crystal  space group  case  functional  result  experiment
AgCuSb2Te2S2  Cmc21  -  r2SCAN+rVV10, harmonic  lowest zone-center optical phonon frequency from r2SCAN (imaginary modes shown as negative) 25 1/cm; r2SCAN wavenumber of the highest optical mode at Γ excluding the non-analytical term 321 1/cm; ω_min at cell-doubling q-points (r2SCAN, negative if imaginary) 12 1/cm; r2SCAN imaginary soft-mode frequency (most negative value, 0 if none) 0 1/cm; ω_max (r2SCAN) 333 1/cm; mode-averaged phonon frequency ω_avg from the r2SCAN meta-GGA 130 1/cm  -
intermetallic Sr2RhGa  R3m  -  r2SCAN+rVV10  volume 32.4 Å3/atom  -
intermetallic Zr3Ti2Mn3  R3m  -  r2SCAN meta-GGA  enthalpy of formation -0.07 eV/atom  -
zinc blende CuBr  -  -  r2SCAN-L  enthalpy of formation -0.28 eV/atom  formation enthalpy -104.6 kJ/mol, or -0.5421 eV/atom (298 K)
manganese titanium technetium oxide Mn4TiTc3O12  R3c  -  r2SCAN+U  maximum on-site magnetic moment 4.13 Bohr magnetons; magnetisation μ_0M 0.00 T; energy advantage of parallel spin alignment over the best alternative arrangement -130 meV per magnetic atom  -
MnCd4TeSe4  I-4  -  r2SCAN+rVV10  volume 28.8 Å3/atom  -
calcium tungsten indium arsenide Ca3WInAs5  P-1  -  r2SCAN meta-GGA  magnetization M 0.00 μB/atom  -
palladium titanium oxide PdTiO4  P21/c  spin polarization neglected  r2SCAN meta-GGA  density 5.78 g/cm3; energy of cohesion 5.23 eV/atom  -
RhMnGdSrO6  Pc  -  r2SCAN+U  bulk modulus K 181 GPa  -
pyrite-type MgTe2(2 0 1) surface  Pa-3  -  r2SCAN meta-GGA  surface energy 0.42 J/m²  -
nickel palladium telluride Ni3Pd6Te  C2/m  -  r2SCAN meta-GGA  density 10.83 g/cm3; formation energy ΔE_cp relative to the most competing phases 72 meV per atom; energy of cohesion 4.14 eV/atom; electronic density of states at the Fermi level N(E_F) 0.71 per eV per atom  -
chalcopyrite ZnGeAs2  -  -  r2SCAN+rVV10  magnetization M 0.00 μB/atom  -
Ag2SiO3  P212121  -  r2SCAN+rVV10  volume 13.2 Å3/atom  volume 13.35 Å³/atom (diffraction)
aluminum tin nitride Al2Sn3N4  P3m1  -  r2SCAN+rVV10  volume 17.0 Å3/atom  -
scandium indium nitride Sc3InN4  P63/mmc  -  r2SCAN meta-GGA  enthalpy of formation -1.53 eV/atom  -
niobium palladium carbide Nb3Pd4C3  P4/nmm  -  r2SCAN meta-GGA  density 9.54 g/cm3; formation energy ΔE_cp relative to the most competing phases 97 meV per atom; energy of cohesion 6.21 eV/atom; electronic density of states at the Fermi level N(E_F) 0.70 per eV per atom  -
gold indium tin silicide Au2InSn2Si3  P-3m1  -  PET-MAD, harmonic, on a structure that the potential relaxed and DFT didn't  lowest Γ-point optical phonon frequency from a machine-learned potential (negative if imaginary) 5 1/cm; MLIP highest zone-center phonon frequency without the non-analytical correction 506 1/cm; lowest vibrational wavenumber among modes that double the unit cell (machine-learned force field, negative when imaginary) 2 1/cm; frequency of the most unstable phonon mode with a machine-learned interatomic potential (negative, or 0 if all modes are stable) 0 1/cm; phonon ω_max (MLIP) 506 1/cm; ⟨ω_ph⟩ (ML potential) 177 1/cm  -
β1-Ni3Si  -  spin polarization neglected  r2SCAN meta-GGA  volume 10.4 Å3/atom  -
LaTm4OsTe4  Cm  -  r2SCAN+rVV10  enthalpy of formation -1.29 eV/atom  -
bismuth iron oxide Bi2FeO6  P-3  -  r2SCAN+U  density 8.02 g/cm3; formation energy ΔE_cp relative to the most competing phases 71 meV per atom  -
intermetallic Ti5W3In2  Cmmm  -  r2SCAN meta-GGA  volume 17.1 Å3/atom  -
molybdenum phosphide Mo10P7  P-6  spin polarization neglected  r2SCAN+rVV10  density 8.07 g/cm3; energy of cohesion 5.54 eV/atom; electronic density of states at the Fermi level N(E_F) 0.457 per eV per atom  -
iron iridium oxide Fe3IrO6  Ia-3  -  r2SCAN meta-GGA  E(lowest collinear) − E(noncollinear) 18.4 meV per magnetic atom; noncollinear stabilization energy with the crystal structure held fixed 21.7 meV per magnetic atom; energy gain of noncoplanar order over the lowest coplanar or collinear state 3.7 meV per magnetic atom; energy lowering from the trial's own spin structure to the most stable one found, whether collinear or non-collinear 18.4 meV per magnetic atom; spin-spin angle θ_ij of the nearest noncollinear pair 120 degrees; m_net per magnetic atom (spins free to rotate) 0.00 Bohr magnetons  -
strontium copper oxide SrCu2O2  I41/amd  -  r2SCAN meta-GGA  density 5.61 g/cm3; energy of cohesion 4.58 eV/atom  density 5.51 g/cm³ (single crystal, direct density measurement)
thorium silicide ThSi  Cmcm  -  r2SCAN meta-GGA  bulk modulus K 100 GPa  -
barium manganese oxide Ba4Mn3O10  Cmce  (0 1 0)-oriented surface  r2SCAN meta-GGA  ionization potential 3.52 eV  -
intermetallic TiMn2Rh  P4/mmm  -  r2SCAN meta-GGA  enthalpy of formation -0.40 eV/atom  -
RuMnNiLiO6  R3  -  r2SCAN+U  enthalpy of formation -1.60 eV/atom  -
ruthenium iridium oxide RuIrO5  Cc  -  r2SCAN+rVV10  enthalpy of formation -0.93 eV/atom  -
copper oxide CuO  R-3c  -  r2SCAN+U+rVV10  maximum on-site magnetic moment 0.62 Bohr magnetons; magnetisation μ_0M 0.00 T; energy advantage of parallel spin alignment over the best alternative arrangement -59.8 meV per magnetic atom  CuO (C2/c): ordered moment 0.65 μB (for Cu)
silver chloride AgCl2  Cmcm  -  the learned potential PET-MAD, at its own relaxed structure and not DFT's  volume after relaxation with a machine learning potential 24.20 Å3/atom; ML-potential energy of formation for structures optimised with the same potential -0.471 eV/atom; formation energy with respect to competing phases, with relaxations and energies from the same ML interatomic potential 44 meV per atom  -
MgB12H9  P1  -  HSE06 hybrid DFT  computed lowest direct bandgap 4.17 eV  -